Formation energy, by material and method

RbF (Fm-3m): calculated: PBE+D3(BJ) -2.756 eV/atom; SevenNet-0 (machine-learned potential) -2.652 eV/atom; DFT (LDA) -2.847 eV/atom | lab: -557.7 kJ/mol, or -2.89 eV/atom (formation enthalpy, 298 K); -549.3 kJ/mol, or -2.847 eV/atom (formation enthalpy, 298 K); -131.9 kcal/mol, or -2.86 eV/atom (formation enthalpy, 298 K); -131.8 kcal/mol, or -2.858 eV/atom (formation enthalpy, 298 K)
alpha-GaPO4: calculated: DFT-PBE -2.098 eV/atom; DFT-r2SCAN -2.312 eV/atom; DFT (LDA) -2.457 eV/atom; DFT-PBEsol -2.209 eV/atom; DFT-HSE06 -2.248 eV/atom | lab: -1413 kJ/mol, or -2.441 eV/atom (formation enthalpy, trigonal)
fluorite-type LuH2 (Fm-3m): calculated: DFT-PBE -0.657 eV/atom; DFT-r2SCAN -0.758 eV/atom; DFT-HSE06 -0.74 eV/atom; DFT-PBEsol -0.744 eV/atom; DFT (LDA) -0.853 eV/atom | lab: -208 kJ/mol, or -0.719 eV/atom (formation enthalpy); -49.5 kcal/mol, or -0.716 eV/atom (formation enthalpy, from dissociation pressures)
Cu2GeSe3 (Cc): calculated: DFT-PBEsol -0.229 eV/atom; DFT-PBE -0.243 eV/atom; DFT-HSE06 -0.356 eV/atom; DFT-r2SCAN -0.294 eV/atom; DFT (LDA) -0.227 eV/atom | lab: -173.9 kJ/mol, or -0.3004 eV/atom (formation enthalpy, powder, 298 K, EMF with a solid Cu+ electrolyte); -170 kJ/mol, or -0.3 eV per atom (formation enthalpy, at 298 K, by electromotive force measurements)
TlAgTe2 (I-4m2): calculated: DFT-PBEsol -0.005 eV/atom; PBE0 -0.027 eV/atom; DFT-HSE06 -0.035 eV/atom; DFT-r2SCAN -0.049 eV/atom; DFT (LDA) 0.016 eV/atom | lab: -62.1 kJ/mol, or -0.1609 eV/atom (formation enthalpy, 298 K, EMF)
dioptase (CuSiO3·H2O): calculated: DFT (LDA) -1.808 eV/atom; rVV10 -1.619 eV/atom; DFT-r2SCAN -1.695 eV/atom; DFT-HSE06 -1.673 eV/atom; DFT-PBEsol -1.595 eV/atom | lab: -324.8 kcal/mol for CuSiO3(H2O), or -1.761 eV/atom (formation enthalpy, dioptase)
ilmenite FeTiO3 (R-3): calculated: DFT-r2SCAN -2.541 eV/atom; PBE0 -2.589 eV/atom; B3LYP -2.682 eV/atom; DFT-PBE -2.204 eV/atom; DFT (LDA) -2.46 eV/atom | lab: -1231.2 kJ/mol, or -2.5522 eV/atom (formation enthalpy, ilmenite, 298.15 K)
α-ThCl4: calculated: DFT-PBEsol -2.258 eV/atom; DFT-HSE06 -2.37 eV/atom; r²SCAN+D4 -2.58 eV/atom; r²SCAN+SOC -2.522 eV/atom; DFT-r2SCAN -2.521 eV/atom | lab: -1186.8 kJ/mol, or -2.4601 eV/atom (formation enthalpy, tetragonal, 298 K)